Computed values

Task: estimate the PET-OMat-S (machine-learned potential) result for YAu4In (#216).
Answer: K_0 104 GPa

Q: What does GGA-PBEsol give for PbHfO3 (lead hafnium oxide) (#99) (external pressure of 4 GPa)?
A: The enthalpy difference with respect to the Pm-3m structure is -20.47 meV per atom.

Q: What does MACE-MPA-0 (machine-learned potential) give for TiFeO3 (R3c) (-0.5% biaxial strain in the (0001) plane)?
A: The average volume per atom is 11.0 Å³/atom.
In the lab, unstrained TiFeO3 (R-3) shows a volume of 10.53 Å³/atom (diffraction).

Task: estimate the optB88-vdW result for ReSSe (#160).
Answer: E_form -0.27 eV/atom